Computed values

When tetragonal silicon carbide in P4_2/mnm, #136 ((001) in-plane biaxial strain of +1.6%) is calculated with GFN1-xTB (tight binding), the volume is 12.1 Å³ per atom. In experiments on unstrained SiC (R3m), the volume is 10.33 Å³/atom (diffraction).